DFT results

1. SnGe3S4 in Pmmm: LDA (VWN) computed band gap Eg 0.00 eV [measured: Ge0.75Sn0.25S (Pnma): band gap = 1.4 eV (nanostructure, diffuse reflectance)]
2. BaCu2SnS4 in I222, at 2 GPa: HSE06 hybrid DFT computed band gap Eg 1.87 eV [measured: BaCu2SnS4 (trigonal, P31) at ambient pressure: band gap = 1.96 eV]
3. SrScAg2Ga2 in P-3m1, +0.75% uniaxial strain along [0001]: HSE06 hybrid DFT computed band gap Eg 0.00 eV
4. Ba3ScO in Pm-3m: WC computed band gap Eg 0.00 eV